First-principles data

As measured, PtFe (P4/mmm) has an ordered moment of 2.8 μB (for Fe, by neutron diffraction, on a bulk sample).
Q: What does r2SCAN give for L10 PtFe (P4/mmm)?
A: The average DOS within approximately ±0.4 eV of the Fermi level is 0.740 states/eV per atom and the largest local magnetic moment (spin contribution) is 3.314 μ_B.